Benchmark for K5AuAs2 (P63/mmc)

### Lattice constant c
| source | value | notes |
|---|---|---|
| experiment | 19.216 Å | single crystal, single-crystal X-ray diffraction |
| GGA-PBEsol | 19.16 Å | calculated |

### Lattice constant a
| source | value | notes |
|---|---|---|
| experiment | 5.73 Å | diffraction |
| GGA-PBEsol | 5.685 Å | calculated |

### Volume
| source | value | notes |
|---|---|---|
| experiment | 34.15 Å³/atom | diffraction |
| CHGNet 0.3.0 (machine-learned potential) | 35.16 Å³/atom | calculated |
| r²SCAN | 34.18 Å³/atom | calculated |
| revPBE | 37.3 Å³/atom | calculated |
| r2SCAN+rVV10 | 33.47 Å³/atom | calculated |
| PET-OMAD-S (machine-learned potential) | 33.61 Å³/atom | calculated |
| GGA-PBE | 35.46 Å³/atom | calculated |
| GGA-PBEsol | 33.52 Å³/atom | calculated |